First-principles data

Formula  Space group  System  Functional  Remark  Result  lab value
Nb2V2CN3  Imm2  +3% uniaxial strain along [001]  r²SCAN  -  lattice parameter a 2.859 angstrom; b lattice parameter 11.00 angstrom; unit cell dimension c 5.116 angstrom; ρ 7.053 g/cm3; mean nearest-neighbour distance 2.131 angstrom; d_min(Nb–first shell) 2.146 angstrom  -
ScAlN2  P3m1  at 8 GPa  GGA-PBE  -  mean atomic volume 12.0 Å³ per atom  -
WS2  P63/mmc  +4.5% uniaxial strain along [1-100], other dimensions held  HSE06  -  theoretical minimum vertical band gap 2.000 eV  WS2 (P63/mmc): smallest direct gap 1.97 eV (roughly, as the A exciton's energy, at an unstated temperature, by spectroscopic ellipsometry, on exfoliated multilayer flakes)
Na2HgO2  I4/mmm  +0.8% biaxial strain in the (001) plane  GGA-PBE  -  average electron effective mass 0.55 m₀  -
InGaN2  Cm  -  GGA-PBE  doubtful: it includes the strain energy of another functional's geometry  formation enthalpy -0.13 eV atom⁻¹  -
MnTi2O4  Fd-3m  +1% uniaxial strain along [110]  GGA-PBEsol  -  mean atomic volume 10.9 Å³ per atom  -
GaAlP2  P3m1  +1.6% uniaxial strain along [0001]  r²SCAN  -  hole effective mass mh* harmonically averaged over directions 0.335 m₀  -
NbWSe4  Cm  -  GGA-PBE  -  theoretical band gap Eg 0.00 eV  -